| crystal | symmetry | system | theory | remark | result | experiment |
|---|---|---|---|---|---|---|
| Na<sub>2</sub>TiWO<sub>6</sub> | R3 | - | GGA-PBE | - | cell volume per atom 11.6 Å³ per atom | - |
| MgGeO<sub>2</sub> | P4mm | - | rev-vdW-DF2 | - | harmonic average of the effective mass of holes over crystal directions 1.619 m_e | - |
| WMo | Ama2 | -0.8% biaxial strain in the (010) plane | r²SCAN | - | d<sub>max</sub> from W to its first coordination shell 3.103 Å; out-of-plane strain ε<sub>⊥</sub> for the (010) orientation 0.747 % | - |
| gamma-titanium monoaluminide | - | - | MS2 | - | ΔH<sub>f</sub> -0.42 eV/atom | formation enthalpy -72.7 kJ/mol |
| K<sub>2</sub>TaNbO<sub>6</sub> | Pm | - | GGA-PBE | - | calculated E<sub>gap</sub> 1.95 eV | KTa0.5Nb0.5O3 (alloy): band gap 3.6 eV |
| Ga<sub>2</sub>AlPAs<sub>2</sub> | Pm | - | GFN1-xTB (tight binding) | - | G<sub>VRH</sub> 30.43 GPa; E<sub>VRH</sub> 77.55 GPa | - |
| Hf<sub>4</sub>TiTa<sub>5</sub>Si<sub>6</sub> | P3 | - | GGA-PBEsol | - | ρ 11.51 g/cm^3; average nearest-neighbor distance ⟨d<sub>NN</sub>⟩ 2.626 Å; a-axis length 7.634 Å; cell length c 5.247 Å; average Ti-site bond length (8 nearest neighbors) 2.658 Å | - |
| potassium hexafluoromolybdate(III) | Fm-3m | at 15 GPa | LDA | - | maximum atom-resolved spin moment 2.206 Bohr magnetons | - |
| Ga3AsSb2 | I-4m2 | -3% biaxial strain in the (001) plane | LAK | - | calculated minimum direct band gap 0.299 eV | - |
| NbPBr | P-6m2 | +1.5% biaxial (0001) strain at constant perpendicular cell length | rev-vdW-DF2 | - | calculated E<sub>gap</sub> 0.00 eV | - |
| SnS | Pnma | -2.4% biaxial strain in the (010) plane | GGA-PBEsol | doubtful | ⟨ε<sub>∞</sub>⟩ 21.51; long-wavelength refractive index n<sub>∞</sub> averaged over polarisation directions 4.638 | SnS (Pnma): refractive index 3.6 (single crystal, doped, infrared reflectivity); unstrained SnS (Pnma): electronic permittivity 14 (single crystal, along c, 300 K, oscillator fit to polarised far-infrared reflectivity) |
| Fe<sub>5</sub>Co | P-3m1 | - | GGA-PBE | - | ρ 8.540 g/cm^3; average nearest-neighbor distance ⟨d<sub>NN</sub>⟩ 2.466 Å; a-axis length 2.487 Å; cell length c 12.27 Å; average Co-site bond length (12 nearest neighbors) 2.495 Å | - |
| GaNbSe<sub>4</sub> | P2/m | +1.6% biaxial (100) strain at constant perpendicular cell length | GGA-PBEsol | - | electronic DOS in a window of about ±0.2 eV centered on the Fermi energy 0.378 states/eV per atom | - |
| ScInAl<sub>2</sub>N<sub>4</sub> | P2/m | - | GGA-PBEsol | doubtful | average electron effective mass 0.54 m_e | - |
| Ni<sub>4</sub>AuCuSn<sub>2</sub> | R-3m | +4.5% biaxial strain parallel to (0001) | r²SCAN | - | electronic DOS in a window of about ±0.2 eV centered on the Fermi energy 0.521 states/eV per atom | - |
| CoCu | P4/nmm | - | SCAN | - | net magnetization 0.89 Bohr magnetons per atom | - |